Computed values

monoclinic Tl₃InCl₆ (P2₁/c, No. 14) by r²SCAN+rVV10 => E_f -1.33 eV atom⁻¹
monoclinic Ba₅Cd₂Sb₄O₂ (C2/m, No. 12) by r2SCAN meta-GGA => E_f -1.54 eV atom⁻¹
rhombohedral Lu₂YCo₆ (R3̄m, No. 166), no spin by r2SCAN meta-GGA => E_f 0.01 eV atom⁻¹
rhombohedral Lu₈B₁₈O₂₇Cl₂₄ (R3, No. 146) by r²SCAN+rVV10 => E_f -2.56 eV atom⁻¹
Fe2OBr4 (C2/m) by r²SCAN+U+rVV10 => E_f -0.83 eV atom⁻¹
trigonal magnesium tellurite (P3̄1m, No. 162) by DFT (PBE) => E_f -1.73 eV atom⁻¹
trigonal EuTiSbO₆ (P312, No. 149) by r2SCAN meta-GGA => E_f -2.64 eV atom⁻¹
orthorhombic CeBe₂C₂ (Fddd, No. 70) by DFT (PBE) => E_f -0.14 eV atom⁻¹
scheelite-type silver(I) perrhenate by r²SCANh => E_f -1.38 eV atom⁻¹; vs observed: formation enthalpy -736.4 kJ/mol
Mg2Ta2Ir3Pt (P42/mcm) by DFT (PBE) => E_f -0.60 eV atom⁻¹
tetragonal PbFe₂O₄ (I4̄, No. 82) by r²SCAN+U => E_f -1.47 eV atom⁻¹
orthorhombic ZrCoB₄ (Cmmm, No. 65), no spin by r2SCAN meta-GGA => E_f -0.64 eV atom⁻¹
monoclinic CsTi₂Cl₇ (P2/c, No. 13) by DFT (PBE) => E_f -1.75 eV atom⁻¹
Na2WBr6 (R-3) by r²SCAN+rVV10 => E_f -1.08 eV atom⁻¹
orthorhombic AgHgOI (I2₁2₁2₁, No. 24) by r²SCAN+D4 => E_f -0.26 eV atom⁻¹
tetragonal CsFeF₄ (P4/mmm, No. 123) by r²SCAN+U => E_f -2.84 eV atom⁻¹
tetragonal Cu₇TlSn (P4/nmm, No. 129) by r2SCAN meta-GGA => E_f 0.04 eV atom⁻¹
cubic RbBeF₃ (Pm3̄m, No. 221) by DFT (PBE) => E_f -2.67 eV atom⁻¹
rhombohedral Nb₂W₅Co₆ (R3m, No. 160) by r2SCAN meta-GGA => E_f 0.03 eV atom⁻¹
monoclinic Sn₂SI₂ (C2/m, No. 12) by HSEsol => E_f -0.50 eV atom⁻¹
triclinic Ag₃Au₂In₅Se₁₀ (P1, No. 1) by r²SCAN+rVV10 => E_f -0.44 eV atom⁻¹
triclinic Cu₂ZnTcO₆ (P1, No. 1) by r2SCAN meta-GGA => E_f -1.09 eV atom⁻¹
trigonal NaAu₃Se₂ (P3̄m1, No. 164) by HSE06 hybrid DFT => E_f -0.35 eV atom⁻¹
orthorhombic Zn₃Al₂Sb₂Te₃ (Imm2, No. 44) by r²SCAN+rVV10 => E_f -0.41 eV atom⁻¹
cubic Li₃GaAs₂ (Pn3̄m, No. 224) by r2SCAN meta-GGA => E_f -0.60 eV atom⁻¹
BeAl2Se4 (I-4) by r²SCAN+rVV10 => E_f -0.99 eV atom⁻¹
CaCuP (P63/mmc) by r²SCAN+rVV10 => E_f -1.00 eV atom⁻¹
LiTi5Sb3 (P63/mcm) by r2SCAN meta-GGA => E_f -0.48 eV atom⁻¹
TiCoSn (F-43m) by DFT (PBE) => E_f -0.32 eV atom⁻¹
Cs2HgSn (P3121) by r2SCAN meta-GGA => E_f -0.29 eV atom⁻¹
cubic Sc₆AlSnB₂ (Fm3̄m, No. 225) by DFT (PBE) => E_f -0.46 eV atom⁻¹
tetragonal LuBN₂ (I4̄2d, No. 122) by r2SCAN meta-GGA => E_f -1.19 eV atom⁻¹